First-principles data

trinickel phosphide in I-4, uniaxially strained by -1.2% along [001]
functional: MS2
density of states within about 0.4 eV of the Fermi level: 0.636 states/eV per atom

Al₇P₂AsSb₄ in R3m
functional: PBEsol
remark: doubtful: the gap is so narrow that the bands may be inverted
hole mass (harmonic mean over directions): 0.234 m_e

Na3AlF6 in I4/mmm
functional: MS-PBEl
calculated band gap: 5.92 eV

SrAgSb in P-6m2
functional: PET-MAD-S 1.6 (machine-learned potential)
bulk modulus: 43 GPa

full-Heusler MnNi₂Sb
functional: PET-OMat-S (machine-learned potential)
shear modulus (Hill average): 24.15 GPa
Young's modulus (Hill average): 68.22 GPa
elastic constant C11: 133.8 GPa
elastic constant C12: 128.2 GPa
elastic constant C44: 67.62 GPa
Poisson's ratio (Hill average): 0.413

CH2ClI in Pna21, +1% biaxial strain in the (001) plane
functional: r2SCAN
mean electron mass: 1.43 electron masses

CuHg₂GaS₄ in I-42m
functional: PBEsol
remark: without LO-TO splitting
top optical phonon: 326 cm⁻¹

Au₂Ag₂Ga in P4/mbm, uniaxially strained by -3% along [110]
functional: r2SCAN
refractive index at 589 nm: 0.848
extinction coefficient at 193 nm: 1.439

ScZr₂Au₃Al₃ in Amm2
functional: r2SCAN-L
volume: 18.6 Å³ per atom

Zr₂TiGe₂ in P4/mbm
functional: r2SCAN
density of states within about 0.2 eV of the Fermi level: 0.908 states/eV per atom

Ag₂AuSb₄ in C2/m
functional: LDA
elastic Debye temperature: 126.6 K

Nb₃W₆Mo₂ in C2/m
functional: PET-OMat-S (machine-learned potential)
shear modulus (Hill average): 98.70 GPa
Young's modulus (Hill average): 262.1 GPa
Poisson's ratio (Hill average): 0.328
longitudinal speed of sound in a polycrystal: 5.185 km/s
transverse speed of sound in a polycrystal: 2.625 km/s
elastic Debye temperature: 343.5 K

YGeTaO6 in P-31m
functional: BLYP
remark: doubtful: it includes the strain energy of another functional's geometry
energy of formation: -2.69 eV per atom

zinc telluride in P6₃/mmc, relaxed from the NiAs structure type
functional: vdW-DF-C09
remark: doubtful: it includes the strain energy of another functional's geometry
energy relative to the P63/mmc structure: -47.65 meV/atom

In₆AlP₇ in R3m
functional: r2SCAN
energy of formation: -0.41 eV per atom

Cd₃MgS₂Te₂ in Pmm2, +1.6% (100) biaxial strain
functional: r2SCAN
energy relative to the unstrained cell: 3.215 meV/atom
mean in-plane stress, positive in tension: 1.200 GPa

RaMoF₆ in R-3m, +2% (11-20) biaxial strain
functional: mBEEF
largest spin moment on one atom: 1.739 μB

TaWNiAl in F-43m
functional: EAM (force field)
longitudinal speed of sound in a polycrystal: 3.977 km/s
transverse speed of sound in a polycrystal: 1.628 km/s
elastic Debye temperature: 218.0 K

D022 TaAl3 in I4/mmm
functional: HSE06
volume: 15.6 Å³ per atom
measured: volume = 15.75 Å³/atom (293 K, diffraction)

Ni₂AuAl in F-43m, fixed Ni₂AuSn cell
functional: r2SCAN
mean distance to the nearest neighbour: 2.679 Å
mean distance from the Al site to its 8 nearest neighbours: 2.679 Å

FeIr₆Cu in P4/mmm
functional: PBEsol
longitudinal speed of sound in a polycrystal: 4.772 km/s
transverse speed of sound in a polycrystal: 2.886 km/s
elastic Debye temperature: 399.4 K

orthorhombic ZnSiN2 in Pna21, +3.6% shear strain between [100] and [010]
functional: PBEsol
onset of strong absorption (10 per μm): 4.774 eV
reflectance at 589 nm: 16.50 %
refractive index at 589 nm: 2.368
extinction coefficient at 589 nm: 0.000
refractive index at 193 nm: 2.869
extinction coefficient at 193 nm: 1.309
measured: ZnSiN2 (Pna21): refractive index = 2.179 (film, at 676.4 nm, in the basal plane, TE min guided mode, assumed to be n_x)

Co₃Cu₈ in C2/m
functional: EAM (force field)
volume: 11.6 Å³ per atom

W₃Ta₂TiAl₂ in Pm
functional: HSE12s
density of states within about 0.2 eV of the Fermi level: 0.682 states/eV per atom